First-principles data

* Mg4Al6O12S (space group I-43m): SevenNet-l3i5+D3(BJ) (machine-learned potential) aggregate compressional wave velocity V_P 7.715 km s⁻¹, aggregate shear-wave velocity V_S 3.967 km s⁻¹, Debye temperature from elastic constants 552.2 K
* CoFeC4 (space group R-3m): PET-OMat-S (machine-learned potential) mean atomic volume 7.8 Å³ per atom
* CdZnO2 (space group R3m): HSE06 hybrid DFT calculated bandgap energy 1.36 eV
* rhombohedral KO3I (space group R3m): DFT (PBEsol) static relative permittivity 10.7 [lab value: KO3I (P1): static permittivity 10 (293 K, at 100 kHz)]
* Pb4S2SeTe (space group P2/m), -1% biaxial strain in the (001) plane: PET-MAD-S 1.6 (machine-learned potential) strain energy E_s 1.150 meV atom⁻¹, direction-averaged in-plane stress σ_ip (positive for tension) -0.616 GPa
* Al2BN3 (space group P3m1): LAK m_h* (harmonic average over directions) 0.785 m0
* B1 titanium carbide: SevenNet-l3i5 (machine-learned potential) enthalpy of formation -0.91 eV atom⁻¹ [lab value: formation enthalpy -184.1 kJ/mol (NaCl type, 298 K)]
* Au (gold) (space group Fm-3m), pressure: 4 GPa: LDA+SOC calculated bandgap energy 0.00 eV [lab value: Au (Fm-3m) at ambient pressure: band gap 0 eV (a metal, no gap)]
* GaAl3O6 (space group Cm), -1.5% equibiaxial strain in (001): DFT (PBEsol) mean atomic volume 9.6 Å³ per atom
* K2CdSe2O6 (space group R-3m): MACE-MPA-0 (machine-learned potential) mean atomic volume 17.2 Å³ per atom [lab value: volume 16.14 Å³/atom (298 K, diffraction)]
* ZrS3 (space group P21/m), -2% biaxial strain in the (001) plane: GFN1-xTB (tight binding) (remark: doubtful: it relaxed to a cell whose proportions differ from the given one's by over 8%) min. optical phonon freq. at Γ (imag. as negative) 77.40 cm^-1
* CuF (copper(I) fluoride) (space group I4/mmm): AM05 magnetic moment per atom 0.00 μ_B/atom
* BaSrTi2O6 (space group Fm-3m): HSEsol calculated bandgap energy 3.26 eV [lab value: Ba0.5Sr0.5TiO3 (alloy, Pm-3m): optical gap 3.96 eV (film)]
* NbAs (space group I41md), +2.4% biaxial strain in the (001) plane: DFT (PBEsol) strain energy E_s 19.73 meV atom⁻¹, direction-averaged in-plane stress σ_ip (positive for tension) 7.632 GPa
* MgCr2S4 (magnesium thiochromite) (space group Fd-3m): DFT (PBEsol) mean atomic volume 18.2 Å³ per atom
* Li3LaPBi (space group P3m1): DFT (PBE) (remark: doubtful: the gap is so narrow that the bands may be inverted) electron effective mass m* 0.40 m0
* Ca3MnO4 (space group C2/m), +0.5% equibiaxial strain in (010): rigid-ion Morse (force field) mean atomic volume 13.1 Å³ per atom
* CdHgBr4 (space group P-4m2), +2% equibiaxial strain in (001): PBE+D3 calculated bandgap energy 1.62 eV
* Ni4GeSi (space group P-6), same cell size and shape as Pd4GeSi: DFT (PBEsol) mean NN distance 2.404 angstrom, mean distance between the Ni site and its first-shell neighbors 2.652 angstrom
* Nb4TiCN4 (space group R3m), pressure: 2.5 GPa: r2SCAN+D3(BJ)-ATM D(E) averaged from about 0.2 eV below to about 0.2 eV above E_F 0.416 states/eV per atom
* monoclinic ZrO2 (space group P21/c), -2.25% biaxial strain in the (010) plane: AM05 m_h* (harmonic average over directions) 1.231 m0
* Si5GeN8 (space group Pm), -1.5% biaxial strain in the (001) plane: GFN1-xTB (tight binding) mean atomic volume 11.4 Å³ per atom
* Mo4S3Se4Te (space group Cm), -0.8% axial strain in the [010] direction: r2SCAN+D3(BJ) (remark: doubtful) electron effective mass m* 0.70 m0
* InGaAl2PAs3 (space group Amm2): MACE-MPA-0 (machine-learned potential) enthalpy of formation -0.38 eV atom⁻¹
* NaLaGe2O6 (space group I-42m): DFT (PBEsol) enthalpy of formation -2.24 eV atom⁻¹
* Al3PAs2 (space group Imm2): RPBE min. optical phonon freq. at Γ (imag. as negative) 99.61 cm^-1
* TaNbP2 (space group Cm): r2SCAN meta-GGA (remark: doubtful: it includes the strain energy of another functional's geometry) energy difference ΔE with respect to the Pmm2 ordered configuration 0.060 meV atom⁻¹
* W2MoO9 (space group Cmmm), -1% equibiaxial strain in (001): DFT (PBEsol) strain energy E_s 4.796 meV atom⁻¹, direction-averaged in-plane stress σ_ip (positive for tension) -4.782 GPa
* Rb2AgAsI6 (space group Fm-3m), pressure: 2 GPa: WC mean atomic volume 36.1 Å³ per atom
* Cu2CdZnO4 (space group Cm): MACE-MPA-0 (machine-learned potential) min. optical phonon freq. at Γ (imag. as negative) 50.03 cm^-1
* HfSi3CGe3 (space group Pmm2), under biaxial strain of -3% in the (100) plane, other dimensions fixed: DFT (PBEsol) mean NN distance 2.139 angstrom, shortest Hf nearest-neighbour distance 2.142 angstrom, longest Hf–X distance (X = first-shell neighbor) 2.142 angstrom
* TaNb3Co8 (space group P3m1), ferromagnetic (11-20) sheets with alternating magnetization: DFT (PBEsol) ρ_calc 10.57 g/cm3, mean NN distance 2.471 angstrom